Computed values

1. Ag2HgGeTe2S2 (C2, no. 5), (010) facet: r2SCAN meta-GGA (remark: may be polar) γ_surf 0.29 J/m^2
2. SmPd2Al3 (P6/mmm, no. 191): r2SCAN meta-GGA (remark: 4f moments left out) total magnetic moment per atom 0.00 μB per atom; vs expt.: saturation moment per atom = 0.02667 μB (single crystal, 1.9 K, SQUID magnetometry)
3. Ti2MoZn (P4/mmm, no. 123): r2SCAN meta-GGA total magnetic moment per atom 0.00 μB per atom
4. PuSi (plutonium monosilicide) (Pnma, no. 62): r2SCAN meta-GGA total magnetic moment per atom 2.96 μB per atom; vs expt.: saturation moment per atom = 0.165 μB (saturation magnetisation)
5. Y6Al2N (Fm-3m, no. 225): r2SCAN+rVV10 total magnetic moment per atom 0.00 μB per atom
6. Cu2ZrTe3 (C2/m, no. 12): r2SCAN meta-GGA density ρ 6.54 g/cm3, energy above the convex hull of competing phases -39 meV atom⁻¹, E_coh per atom 3.99 eV/atom
7. SrTa4O11 (P6322, no. 182): r2SCAN+rVV10 cell volume per atom 13.0 Å3/atom; vs expt.: volume = 13.05 Å³/atom (295 K, diffraction)
8. Ir2ZnSi (P4/mmm, no. 123): r2SCAN meta-GGA G-modulus 97 GPa, Young's modulus E 257 GPa